Simulation summary

CoNiSi4 [R-3m], -0.8% biaxial strain in the (11-20) plane by PBE -> volume 12.9 Å³/atom
MgIn2HfO6 [P-3m1], +2.25% uniaxial strain along [11-20] by PBEsol -> static dielectric constant 20.2
B2NP [Cm], -2.4% axial strain in the [001] direction by PBE+D3(BJ) -> volume 9.4 Å³/atom
MgO2Zn [P3m1], -3.6% (0001) biaxial strain by PBEsol -> electron effective mass 0.27 m_e
AlGaIn2S6 [Cm] by PBEsol -> hole mass (harmonic mean over directions) 0.914 m_e
chalcopyrite CuGaS2, +2.4% (100) biaxial strain by LDA -> computed band gap 0.68 eV [expt.: unstrained CuGaS2 (chalcopyrite, I-42d): band gap 2.38 eV (298 K)]
CsCdI2Br [Pmmm] by PBEsol -> longest distance from Cs to its first shell of neighbours 4.825 Å
Mo2SSe3, two-dimensional crystal, -1.6% equibiaxial in-plane strain by r²SCAN (remark: doubtful) -> electron effective mass 0.62 m_e
EuBi2O4Br [P4/mmm] by PBE -> volume 18.3 Å³/atom [expt.: volume 17.46 Å³/atom (diffraction)]
cubic AlSb by LDA (remark: without LO-TO splitting) -> highest zone-center phonon 322 cm-1 [expt.: highest zone-centre phonon 319 cm⁻¹ (infrared reststrahlen reflectivity)]
HgZnSSe [P3m1] by PBE -> lattice constant a 4.120 Å, lattice constant c 27.43 Å, density 6.210 g/cm³, mean distance to the nearest neighbour 2.484 Å, shortest distance from Zn to its first shell of neighbours 2.344 Å, longest distance from Zn to its first shell of neighbours 2.515 Å
BaO6SrTi2 [P4mm] by PBE -> formation energy -3.13 eV/atom
CsFeO6Te2 [P63mc] by PBE+U -> largest spin moment on one atom 4.330 μB
stannite CuGaS4Zn2, uniaxial strain ∥ [001]: +2%, transverse dimensions constant by PBE+rVV10L -> electron effective mass 0.15 m_e
Cu2GeSTe2 [P3m1] by PET-MAD-S 1.6 (machine-learned potential) -> lowest optical phonon at the zone centre (negative if imaginary) -104.4 cm⁻¹
Cd4S3Se [P3m1] by HSE06@PBE -> computed smallest direct gap 1.638 eV
AlB2Sb3 [C2221] by r²SCAN -> transverse speed of sound in a polycrystal 3.329 km/s, elastic Debye temperature 393.1 K
GaSeTeTl [P3m1], -2.4% (0001) biaxial strain by PBE+D3(BJ) -> strain normal to the (0001) plane 1.669 %
InAl2N3 [Immm] by LDA (remark: doubtful) -> hole mass (harmonic mean over directions) 0.682 m_e
AlGa5N6 [Cm] by MACE-MPA-0 (machine-learned potential) (remark: without LO-TO splitting) -> highest zone-center phonon 708 cm-1
AlGa2LuO6 [R3] by SevenNet-l3i5 (machine-learned potential) -> volume 10.6 Å³/atom
KAu3S2 [C2/m], +2.25% uniaxial strain along [001], other dimensions held by PBE0@PBE -> computed smallest direct gap 2.885 eV
GeMoSi [Pnma] by AM05 -> density of states within about 0.4 eV of the Fermi level 0.122 states/eV per atom
O5TaV [Pmn21], +1.6% (010) biaxial strain, out-of-plane dimension fixed by PBE -> mean distance to the nearest neighbour 1.799 Å, shortest distance from O to its first shell of neighbours 1.601 Å, longest distance from O to its first shell of neighbours 2.168 Å